compound; space group; case; measured; functional; remark; result
Hg3CdTe4; P-43m; -; -; AM05; -; average volume per atom 34.8 Å3/atom
Tl2Ga2AlAs5; R3m; -; -; PET-OMAD-S (machine-learned potential); without LO-TO splitting; highest phonon wavenumber at q = 0 (without LO–TO splitting) 348 1/cm
NaLi3H4; Pm-3m; -; -; DFT-PBEsol; -; "crystal density 1.033 g cm⁻³; average nearest-neighbor distance 2.126 angstrom; lattice parameter a 4.252 angstrom; mean interatomic distance between lithium and its 6 nearest neighbouring atoms 2.126 angstrom; mean interatomic distance between sodium and its 6 nearest neighbouring atoms 2.126 angstrom"
ScNaTe2; P-42_1m; -; -; DFT-PBEsol; -; calculated minimum direct energy gap 0.756 eV
Pb4ZnSSe4; R3m; -; -; SCAN+rVV10; -; calculated bandgap energy 0.79 eV
WOCl4; I4; +0.5% biaxial strain parallel to (001); -; r2SCAN+rVV10; without LO-TO splitting; highest phonon wavenumber at q = 0 (without LO–TO splitting) 819 1/cm
ScMo5; C2/m; at 3 GPa; -; DFT-r2SCAN; -; average volume per atom 16.0 Å3/atom
InPS4; I222; -; InPS4 (I-4): band gap = 3.44 eV; evGW0@r2SCAN; -; calculated minimum direct energy gap 4.119 eV